{"formula": "tetragonal Ag3Pd2Rh", "sg": "No. 123", "xc": "MACE-MPA-0 (machine-learned potential)", "shear modulus (Hill average) [GPa]": 39.71, "Young's modulus (Hill average) [GPa]": 106.7, "elastic constant C11 [GPa]": 182.5, "elastic constant C12 [GPa]": 55.32, "elastic constant C13 [GPa]": 98.62, "elastic constant C33 [GPa]": 148.5}
{"formula": "trigonal zinc selenide (ZnSe)", "sg": "No. 164", "xc": "rev-vdW-DF2", "shear modulus (Hill average) [GPa]": 13.58, "Young's modulus (Hill average) [GPa]": 35.24, "elastic constant C11 [GPa]": 86.50, "elastic constant C12 [GPa]": 31.68, "elastic constant C13 [GPa]": 9.97, "expt.": "ZnSe (F-43m): shear modulus 29.1 GPa; ZnSe (zincblende, F-43m): Young's modulus 67 GPa"}
{"formula": "Be4FeGe", "sg": "F-43m", "xc": "AM05", "shear modulus (Hill average) [GPa]": 101.8, "Young's modulus (Hill average) [GPa]": 251.5, "elastic constant C11 [GPa]": 357.5, "elastic constant C12 [GPa]": 59.16, "elastic constant C44 [GPa]": 78.42, "Poisson's ratio (Hill average)": 0.236}
{"formula": "hexagonal Ca3PSb2", "sg": "No. 189", "xc": "MACE-MPA-0 (machine-learned potential)", "shear modulus (Hill average) [GPa]": 20.29, "Young's modulus (Hill average) [GPa]": 51.95, "elastic constant C11 [GPa]": 59.27, "elastic constant C12 [GPa]": 27.92, "elastic constant C13 [GPa]": 21.17, "elastic constant C33 [GPa]": 101.8}
{"formula": "trigonal CdCl6CsY", "sg": "No. 149", "xc": "MACE-MPA-0 (machine-learned potential)", "shear modulus (Hill average) [GPa]": 4.83, "Young's modulus (Hill average) [GPa]": 12.38, "elastic constant C11 [GPa]": 22.56, "elastic constant C12 [GPa]": 9.38, "elastic constant C13 [GPa]": 4.78, "elastic constant C33 [GPa]": 10.39}
{"formula": "cubic InSnTi6", "sg": "No. 200", "xc": "SevenNet-l3i5 (machine-learned potential)", "shear modulus (Hill average) [GPa]": 25.84, "Young's modulus (Hill average) [GPa]": 72.23, "elastic constant C11 [GPa]": 183.9, "elastic constant C12 [GPa]": 84.93, "elastic constant C44 [GPa]": 16.20, "Poisson's ratio (Hill average)": 0.398}
{"formula": "elpasolite Cs2F6InK", "xc": "r2SCAN", "shear modulus (Hill average) [GPa]": 18.28, "Young's modulus (Hill average) [GPa]": 47.20, "elastic constant C11 [GPa]": 77.99, "elastic constant C12 [GPa]": 17.36, "elastic constant C44 [GPa]": 12.87}
{"formula": "cubic C2FeGaMn6", "sg": "No. 225", "xc": "MACE-MPA-0 (machine-learned potential)", "shear modulus (Hill average) [GPa]": 79.55, "Young's modulus (Hill average) [GPa]": 198.3, "elastic constant C11 [GPa]": 256.2, "elastic constant C12 [GPa]": 67.40, "elastic constant C44 [GPa]": 70.95, "Poisson's ratio (Hill average)": 0.246}
{"formula": "Ir7Ni", "sg": "Fm-3m", "xc": "PET-OMat-S (machine-learned potential)", "shear modulus (Hill average) [GPa]": 175.4, "Young's modulus (Hill average) [GPa]": 442.6, "elastic constant C11 [GPa]": 491.3, "elastic constant C12 [GPa]": 218.4, "elastic constant C44 [GPa]": 207.5, "Poisson's ratio (Hill average)": 0.262}
{"formula": "tetragonal Al5NbNiRu5", "sg": "No. 119", "xc": "SevenNet-l3i5 (machine-learned potential)", "shear modulus (Hill average) [GPa]": 66.49, "Young's modulus (Hill average) [GPa]": 180.4, "elastic constant C11 [GPa]": 299.6, "elastic constant C12 [GPa]": 155.6, "elastic constant C13 [GPa]": 169.3, "elastic constant C33 [GPa]": 296.7}
{"formula": "trigonal AsBrTe", "sg": "No. 156", "xc": "PBEsol+D3(BJ)", "shear modulus (Hill average) [GPa]": 24.46, "Young's modulus (Hill average) [GPa]": 61.08, "elastic constant C11 [GPa]": 87.55, "elastic constant C12 [GPa]": 21.61, "elastic constant C13 [GPa]": 24.50}
{"formula": "orthorhombic CrNi2", "sg": "No. 62", "xc": "MACE-MPA-0 (machine-learned potential)", "shear modulus (Hill average) [GPa]": 91.72, "Young's modulus (Hill average) [GPa]": 234.7, "Poisson's ratio (Hill average)": 0.280, "longitudinal speed of sound in a polycrystal [km/s]": 5.969, "transverse speed of sound in a polycrystal [km/s]": 3.302, "elastic Debye temperature [K]": 490.3}
{"formula": "Heusler Fe2SiTi", "xc": "r2SCAN", "shear modulus (Hill average) [GPa]": 170.4, "Young's modulus (Hill average) [GPa]": 417.2, "elastic constant C11 [GPa]": 491.5, "elastic constant C12 [GPa]": 132.4, "elastic constant C44 [GPa]": 164.5}
{"formula": "triclinic C5H8BrIN2OS", "sg": "No. 2", "xc": "rVV10", "shear modulus (Hill average) [GPa]": 5.57, "Young's modulus (Hill average) [GPa]": 14.78, "Poisson's ratio (Hill average)": 0.327}
{"formula": "tetragonal IrPd2", "sg": "No. 139", "xc": "PET-OMat-S (machine-learned potential)", "shear modulus (Hill average) [GPa]": 76.83, "Young's modulus (Hill average) [GPa]": 204.3, "elastic constant C11 [GPa]": 318.4, "elastic constant C12 [GPa]": 121.5, "elastic constant C13 [GPa]": 167.2, "elastic constant C33 [GPa]": 253.8}
{"formula": "orthorhombic Cu2MgSiTe4", "sg": "No. 38", "xc": "SevenNet-l3i5 (machine-learned potential)", "shear modulus (Hill average) [GPa]": 15.35, "Young's modulus (Hill average) [GPa]": 40.93, "Poisson's ratio (Hill average)": 0.333, "longitudinal speed of sound in a polycrystal [km/s]": 3.524, "transverse speed of sound in a polycrystal [km/s]": 1.762, "elastic Debye temperature [K]": 191.6}